WRuO4 (Cmmm) (at 8 GPa) was studied in DFT-PBE, where its average volume per atom equals 10.7 Å^3/atom.
GaInCdSe4 (I-4) (-3% biaxial strain in the (110) plane) was studied in DFT-PBE, where its average volume per atom equals 27.2 Å^3/atom.
Within PET-OMat-S (machine-learned potential), CuCo (Imma) is found to have an average volume per atom of 11.3 Å^3/atom.
inverse spinel SnMg2O4 (Imma) was studied in rigid-ion Morse (force field), where its average volume per atom equals 11.6 Å^3/atom.
rhombohedral WS2 was studied in PBE+D3(BJ), where its average volume per atom equals 17.4 Å^3/atom. As measured, WS2 (R3m) has a volume of 17.74 Å³/atom (diffraction).
Ga3AsSb2 (I-4m2) was studied in DFT-PBE, where its average volume per atom equals 28.4 Å^3/atom.
Within RPBE, Na4GeCS6 (Cm) is found to have an average volume per atom of 26.5 Å^3/atom.
Within PET-OMat-S (machine-learned potential), AuCuSn8 (C222) is found to have an average volume per atom of 25.6 Å^3/atom.
Within MACE-MPA-0 (machine-learned potential), NiPdSi2 (Pmc21) (+3% biaxial strain in the (100) plane) is found to have an average volume per atom of 13.6 Å^3/atom.
Cu2CsBr3 (Cmcm) (at 1 GPa) was studied in DFT (LDA), where its average volume per atom equals 24.9 Å^3/atom. In the lab, Cu2CsBr3 (Cmcm) at ambient pressure shows a volume of 29.52 Å³/atom (diffraction).
Within AM05, AgAsO2 (C2/m) is found to have an average volume per atom of 15.3 Å^3/atom.
VHf2C3 (C2/m) was studied in DFT-PBE, where its average volume per atom equals 11.4 Å^3/atom.
Within DFT (LDA), Si5Ge3Sn2 (R3m) (at 1 GPa) is found to have an average volume per atom of 22.2 Å^3/atom.
La3Au3As4 (I-43d) was studied in DFT-r2SCAN, where its average volume per atom equals 23.8 Å^3/atom.
Within r2SCAN+D3(BJ), TiOCl (Pmmn) (+3% biaxial strain in the (001) plane) is found to have an average volume per atom of 16.6 Å^3/atom. Experiment gives unstrained TiOCl (Pmmn) a volume of 17.06 Å³/atom (diffraction).
Within DFT-PBE, RbSmFe4As4 (P4/mmm) is found to have an average volume per atom of 19.0 Å^3/atom.